{"compound": "ordered AlAs0.4Sb0.6", "space_group": "No. 166", "system": "uniaxial strain ∥ [0001]: -1%", "method": "DFT-r2SCAN", "calculated band-gap energy [eV]": 0.00}
{"compound": "tetragonal SrSnO3", "system": "under uniaxial strain of -3.6% in the [110] direction, other dimensions fixed", "lab value": "unstrained SrSnO3 (perovskite, Pnma): optical gap 4.06 eV", "method": "DFT-HSE06", "calculated band-gap energy [eV]": 4.01}
{"compound": "Ti3Se4", "space_group": "No. 12", "system": "under 2 GPa pressure", "lab value": "Ti3Se4 (C2/m) at ambient pressure: band gap 0 eV (metallic, no gap)", "method": "TM", "calculated band-gap energy [eV]": 0.00}
{"compound": "CaPt4Ag", "space_group": "No. 216", "method": "LDA (VWN)", "calculated band-gap energy [eV]": 0.00}
{"compound": "NiSe2", "space_group": "Pa-3", "method": "PBEsol+DMFT", "calculated band-gap energy [eV]": 0.00}
{"compound": "ZrTi6Sn4", "space_group": "No. 166", "method": "DFT-r2SCAN", "calculated band-gap energy [eV]": 0.00}
{"compound": "Ti2V4MoWGe4", "space_group": "Cm", "system": "on the lattice of Ti2V4MoWSi4", "method": "DFT-r2SCAN", "calculated band-gap energy [eV]": 0.00}
{"compound": "Rb2MgMnF6", "space_group": "No. 123", "method": "PBEsol+U", "remark": "not the ground state", "calculated band-gap energy [eV]": 3.58}
{"compound": "C5H4N2O3S2", "space_group": "P-1", "system": "at 1.5 GPa", "method": "HSE06+D3(BJ)", "calculated band-gap energy [eV]": 2.93}
{"compound": "RuGe", "space_group": "No. 62", "lab value": "RuGe (B20 cubic, P213): band gap 0.15 eV (ceramic, electrical resistivity)", "method": "HSEsol", "calculated band-gap energy [eV]": 0.00}
{"compound": "O'3-NaNiO2", "system": "under biaxial strain of +1.5% in the (001) plane", "method": "HSE03", "calculated band-gap energy [eV]": 1.56}
{"compound": "Nb2VS4Te2", "space_group": "No. 156", "method": "HSE06+D3(BJ)", "calculated band-gap energy [eV]": 0.00}
{"compound": "ordered Sn0.25Ge0.75", "space_group": "No. 160", "method": "optPBE-vdW", "calculated band-gap energy [eV]": 0.00}
{"compound": "KGdTe2", "space_group": "R-3m", "system": "+1.5% uniaxial strain along [1-100], other dimensions held", "method": "DFT-HSE06", "calculated band-gap energy [eV]": 1.69}
{"compound": "davemaoite (CaSiO3)", "space_group": "No. 221", "system": "uniaxial strain ∥ [001]: -4.5%", "method": "DD-RSH-CAM", "calculated band-gap energy [eV]": 7.69}
{"compound": "Ni3Cd", "space_group": "Pmm2", "system": "on the lattice of Ni3Ag", "method": "HSEsol", "calculated band-gap energy [eV]": 0.00}
{"compound": "Ti9O17", "space_group": "No. 2", "system": "under biaxial strain of -2% in the (010) plane", "method": "DFT-HSE06", "remark": "doubtful: the cell isn't fully relaxed", "calculated band-gap energy [eV]": 0.00}
{"compound": "Os4Au5", "space_group": "No. 139", "method": "DFT-PBEsol", "calculated band-gap energy [eV]": 0.00}
{"compound": "Au2Ag3", "space_group": "No. 166", "system": "cell parameters taken from Pt2Ag3", "method": "DFT-PBEsol", "calculated band-gap energy [eV]": 0.00}
{"compound": "SnC2N4", "space_group": "No. 224", "method": "B1WC", "calculated band-gap energy [eV]": 5.24}
{"compound": "Lu2Cu2SrPbS6", "space_group": "No. 38", "method": "HISS", "calculated band-gap energy [eV]": 2.93}
{"compound": "Ba6Mn2N6O", "space_group": "No. 148", "method": "DFT-HSE06", "calculated band-gap energy [eV]": 0.00}
{"compound": "Pt16BiSb", "space_group": "C2/m", "method": "DFT-r2SCAN", "calculated band-gap energy [eV]": 0.00}
{"compound": "CuNi", "space_group": "Pmma", "system": "on the lattice of CuPt", "method": "DFT-HSE06", "calculated band-gap energy [eV]": 0.00}